compound & space group & system & experimental value & method & remark & result \\
\hline
ScCoC & P42/mmc & spins ferromagnetic & - & DFT (LDA) & doubtful & largest single-site spin moment (m_max) 0.000 μ_B \\
Ba2MnS6U & Fm-3m & uniaxial [110] strain of +0.5% & - & LDA+U & - & largest single-site spin moment (m_max) 4.112 μ_B \\
ErHO & F-43m & - & - & DFT-HSE06 & - & largest single-site spin moment (m_max) 2.942 μ_B \\
wolframite-type nickel(II) tungstate & - & external pressure of 8 GPa & NiWO4 (P2/c): ordered moment 2.25 μB (for Ni, by neutron diffraction, on a single crystal) & DFT-HSE06 & - & largest single-site spin moment (m_max) 1.709 μ_B \\
CuGaMn2N & P4/mmm & - & - & DFT-HSE06 & not the ground state & largest single-site spin moment (m_max) 3.853 μ_B \\
Fe2O13Sr2Ti4 & C2/m & - & - & PBE+U & - & largest single-site spin moment (m_max) 4.260 μ_B \\
AlCr2O6Sc & R3 & uniaxial [0001] strain of +0.8% & - & DFT-HSE06 & - & largest single-site spin moment (m_max) 2.617 μ_B \\
MnPdS3Se & Cm & uniaxial [010] strain of +0.8% & - & SCAN+rVV10 & - & largest single-site spin moment (m_max) 3.126 μ_B; strain-induced change in total energy 0.406 meV/atom; σ (uniaxial, tension positive) 0.910 GPa \\
beta-O & R-3m & - & - & DFT (LDA) & - & largest single-site spin moment (m_max) 1.000 μ_B; E − E(C2/m) 6.37 meV/atom \\
Co3Zn2B2 & Cmmm & spins alternating (001) planes & - & DFT-r2SCAN & - & largest single-site spin moment (m_max) 1.422 μ_B \\
double perovskite La2LiO6Ru & - & uniaxial [100] strain of +1% & unstrained La2LiO6Ru (P21/c): ordered moment 2.2 μB (powder, for Ru, neutron diffraction) & DFT-PBEsol & - & largest single-site spin moment (m_max) 1.866 μ_B; strain-induced change in total energy 0.456 meV/atom; σ (uniaxial, tension positive) 1.348 GPa \\
C2CrFeNa6O14Si2 & Pm & - & - & MGGAC & not the ground state & largest single-site spin moment (m_max) 4.222 μ_B \\
CrO3Si & Pmma & - & - & PBEsol+SOC & not the ground state & largest single-site spin moment (m_max) 3.580 μ_B; magnitude of the largest atomic orbital magnetic moment 0.014 μ_B \\
CaFeO6Te & P312 & ↑↑↓ spin order & - & B3PW91 & - & largest single-site spin moment (m_max) 1.900 μ_B \\
Pt2S2Se4V & P3m1 & (0001)-layered antiferromagnetic order & - & HSE06+D3(BJ) & - & largest single-site spin moment (m_max) 1.436 μ_B \\
CeRbS2 & R-3m & +2.25% [11-20]/[0001] shear strain & - & DFT-HSE06 & - & largest single-site spin moment (m_max) 0.983 μ_B \\